At the PBEsol level, the neutral Ni(Ir) defect (next to 9 Ir and 3 Ni) in hexagonal NiIr₃ (P-6m2) (36-atom cell, Ir-rich) shows a ΔE_f of -0.27 eV.
At the rev-vdW-DF2 level, orthorhombic As (Imma) shows a volume of 21.8 Å3/atom. In experiments on As (R-3m), the volume is 21.52 Å³/atom (299 K, diffraction).
At the r2SCAN level, the In(Ge) defect in hexagonal Ni₂La₂GeAs (P-6m2) (1 in 4) shows a lattice parameter along the a axis of 4.185 Å, a lattice parameter c of 8.424 Å, an average distance from the impurity site to the 3 nearest atoms of 2.562 Å and a ΔV_atom/V_atom of 1.835 %.
At the SCAN level, the neutral Mg(In) defect in orthorhombic InMg₅ (Cmmm) (36-atom cell, In-rich) (remark: doubtful: it includes the strain energy of another functional's geometry) shows a ΔE_f of 0.85 eV.
According to HSE06, monoclinic HgCd₂SeTe₂ (Cm) has a calculated maximum bandgap in the neighbourhood of the Fermi energy of 0.837 eV and a calculated electronic gap between occupied and empty levels of 0.837 eV.
At the SOGGA level, orthorhombic Zn₅Pd₆Y (Cmmm) shows a calculated band-gap energy of 0.00 eV.
At the r2SCAN level, Mo substituting for In in CuInTe2 (I-42d) (1 in 8) shows a net spin magnetic moment per cell of 1 Bohr magnetons and a largest on-site spin moment of 0.878 Bohr magnetons.
At the HSE06 level, hexagonal Ru₂CaBa₃O₉ (P6₃/mmc) (remark: not the ground state) shows an E_f of -2.14 eV/atom.
At the r2SCAN level, the neutral V(In) defect in tetragonal GaInLi₂Se₄ (I-4) (40-atom cell, from the pure elements) shows a ΔE_f of 5.25 eV.
At the TM level, monoclinic Tl₂CO₃ (C2/m) shows a calculated band-gap energy of 2.80 eV.
According to r2SCAN+rVV10+SOC, a sheet of Nb2WS6 (C2/m) (1 layer) (remark: doubtful) has a DOS within ~0.2 eV of E_F of 0.331 states/eV per atom.
At the BEEF-vdW level, Lu substituting for Y in YPt2Cu (I4/mmm) (1 in 8) (remark: doubtful: it includes the strain energy of another functional's geometry) shows a ΔE_sub of -0.07 eV.
At the LDA level, the (010) facet of orthorhombic GaAl₂P₂As (Imm2) (7.8 Å film) (remark: doubtful: it includes the strain energy of another functional's geometry) shows a surface energy per unit area of 0.97 J/m2.
According to PBEsol, ScCo2Zn (Cmcm) has an E_f of -0.21 eV/atom.
At the PBEsol level, Ti3Ru (P4/mmm) shows an E_f of -0.36 eV/atom.
According to HSE06, La4NiGa3 (Pmm2) has a DOS within ~0.4 eV of E_F of 0.748 states/eV per atom.
At the revTPSS level, the Nb(Ta) defect in rhombohedral TaHfC₂ (R-3m) (1 in 7) (remark: doubtful: it includes the strain energy of another functional's geometry) shows a ΔE_sub of 0.32 eV.
At the PBEsol level, orthorhombic BaSi₂ (Cmmm) shows a volume of 24.4 Å3/atom. In the lab, BaSi2 (P-3m1) shows a volume of 25.20 Å³/atom (diffraction).
According to PBEsol, the (100) facet of tetragonal Ni₂YSb₂ (P4/nmm) (8.7 Å film) has a surface energy per unit area of 0.89 J/m2.
According to r2SCAN, the (10-10) facet of rhombohedral Pb₃MgS₄ (R-3m) (5.8 Å film) has an electron affinity of 4.37 eV.
According to PBEsol, monoclinic PtNb₂ (C2/m) has a DOS within ~0.4 eV of E_F of 0.761 states/eV per atom.
At the r2SCAN level, tetragonal Ga₄Co₃Fe (P4/mmm) (remark: doubtful) shows a lattice parameter along the a axis of 2.833 Å and a lattice parameter c of 11.94 Å.
According to HSE06+D3, a sheet of ScSbSe2Te (Cm) (1 layer) has a mean nearest-neighbour distance of 2.736 Å, a vertical distance between the top and bottom atoms of 6.911 Å, a lattice parameter along the a axis of 3.972 Å and a cell length b of 21.14 Å.
According to MACE-MPA-0 (machine-learned potential), the Pb(In) defect (next to 4 Ca, 2 Ga and 6 In) in tetragonal GaIn₅Ca₂ (I4/mmm) (1 in 20) has a ΔE_sub of 0.05 eV.